Simulation summary

formula & symmetry & case & observed & theory & remark & result \\
\hline
Mn3Pt2Fe3 & R-3m & at 4.5 GPa & - & HISS & not the ground state; doubtful: the cells may be in different spin or electronic states, so their differences needn't come from the stated change & net magnetization 2.8 Bohr magnetons per atom \\
VMo2NbO8 & P2/m & -0.5% biaxial strain in the (100) plane & - & PBEsol & - & theoretical bandgap energy 0.0 eV \\
BaRu2Ga5 & Immm & - & - & r2SCAN & - & V/N 21 A^3/atom \\
VRuCoAg & Pmmm & - & - & r2SCAN & doubtful & theoretical density 9.566 g/cm³; mean nearest-neighbour distance 2.620 Å; cell length a 3.658 Å; unit-cell parameter b 3.752 Å; lattice parameter c 4.032 Å; mean distance d_avg of the 12 nearest atoms from the Ag site 2.699 Å \\
MgCd8 & I4/mmm & - & - & r2SCAN & - & theoretical density 7.932 g/cm³; mean nearest-neighbour distance 3.113 Å; cell length a 9.379 Å; lattice parameter c 4.396 Å; mean distance d_avg of the 12 nearest atoms from the Cd site 3.121 Å \\
Ga3AlBP5 & R3m & - & - & PBEsol & - & lowest zone-center optical phonon frequency (negative if imaginary) 60.18 cm^-1 \\
Fe2Co3PtNi2 & Pmm2 & - & - & LDA & - & net magnetization 1.4 Bohr magnetons per atom \\
VSSe & Cm & - & - & BEEF-vdW & - & net magnetization 0.3 Bohr magnetons per atom \\
Ni3AuCu2 & P6/mmm & - & - & r2SCAN & - & V/N 14 A^3/atom \\
Nb3FeCu & Fmmm & -0.75% biaxial strain in the (001) plane & - & PET-MAD-S 1.6 (machine-learned potential) & - & E_strain 1.236 meV atom⁻¹; half-trace of the in-plane stress tensor (compression negative) -1.607 GPa \\
GaSCl & Amm2 & - & - & SCAN+rVV10 & - & V/N 25 A^3/atom \\
Ti5Mo4 & P-3m1 & - & - & PBEsol & - & N(E) within ~0.2 eV of E_F 1.221 states/eV per atom \\
CuFeS2 (copper iron disulfide) & I-4 & +3% uniaxial strain along [001] & unstrained CuFeS2 (I-42d): volume 18.22 Å³/atom (diffraction) & PBEsol & - & V/N 17 A^3/atom \\
Cs3K2AuSb2 & R-3m & - & - & PBEsol & doubtful & m_h* (harmonic average over directions) 0.915 m_e \\
MgMnCoPt & P42/mmc & - & - & HSE12 & doubtful: it includes the strain energy of another functional's geometry & E − E(F-43m ordering) 34.62 meV atom⁻¹ \\
MnFePt4Ga2 & P4/mmm & - & - & PBEsol & - & shear modulus (VRH average) 70.26 GPa; E_Hill 189.9 GPa; elastic constant C11 276.9 GPa; elastic constant C12 196.5 GPa; elastic constant C13 166.8 GPa; elastic constant C33 299.7 GPa \\
GaSeF & P63mc & - & - & HSE06 & - & V/N 16 A^3/atom \\
NbCo4Al & F-43m & - & - & PET-OMat-S (machine-learned potential) & - & polycrystalline P-wave velocity 6.090 km/s; S-wave velocity of the polycrystalline material 2.967 km/s; Debye temperature derived from elastic moduli 431.2 K \\
Pd5PbAs & P4/mmm & -2.4% biaxial strain in the (001) plane & - & HSEsol & doubtful & N(E) within ~0.2 eV of E_F 0.219 states/eV per atom \\
YAuOSe & Cmme & - & - & SevenNet-l3i5 (machine-learned potential) & - & shear modulus (VRH average) 31.60 GPa; E_Hill 83.96 GPa; ν_VRH 0.328; polycrystalline P-wave velocity 3.870 km/s; S-wave velocity of the polycrystalline material 1.957 km/s; Debye temperature derived from elastic moduli 244.1 K \\
NiLi8 & I4/mmm & - & - & MACE-MPA-0 (machine-learned potential) & - & elastic constant C44 16.37 GPa; ν_VRH 0.329; polycrystalline P-wave velocity 5.338 km/s; S-wave velocity of the polycrystalline material 2.697 km/s; Debye temperature derived from elastic moduli 350.3 K \\
Mn2ReAl5 & Amm2 & - & - & AM05 & - & net magnetization 0.6 Bohr magnetons per atom \\
Ta2O5 & C2/m & - & - & PBEsol & doubtful: two programs disagree under PBEsol & Im(ñ) at 193 nm 1.260 \\
GeSi4C5 & P3m1 & - & - & HSE12 & - & theoretical bandgap energy 2.8 eV \\
CoNi4Ag3 & P4mm & - & - & PET-OMat-S (machine-learned potential) & - & shear modulus (VRH average) 48.28 GPa; E_Hill 129.5 GPa; ν_VRH 0.341; polycrystalline P-wave velocity 4.578 km/s; S-wave velocity of the polycrystalline material 2.247 km/s; Debye temperature derived from elastic moduli 316.3 K \\
TlVF8 & Amm2 & - & - & r2SCAN & - & effective mass of electrons 0.56 m_e \\
XeF3 & P21/c & - & - & r2SCAN+D3(BJ) & doubtful & m_h* (harmonic average over directions) 5.977 m_e \\
ZrS3 (zirconium trisulphide) & Cmcm & at 1.5 GPa & - & rMS-RPBEl & - & effective mass of electrons 0.74 m_e \\
Rh3Te2 & R32 & - & - & PET-OMat-S (machine-learned potential) & - & B_0 105 GPa \\
Hf3Sn & Pm-3m & - & - & LDA & - & V/N 20 A^3/atom \\
Pu2SOF2 & P-4m2 & P-4m2 order with 67% unlike pairs & - & SevenNet-l3i5 (machine-learned potential) & - & E − E(P-4m2 order, 33% unlike pairs) -115.1 meV atom⁻¹ \\
H3Se2 & P1 & at 1 GPa & - & rev-vdW-DF2 & doubtful & m_h* (harmonic average over directions) 0.990 m_e \\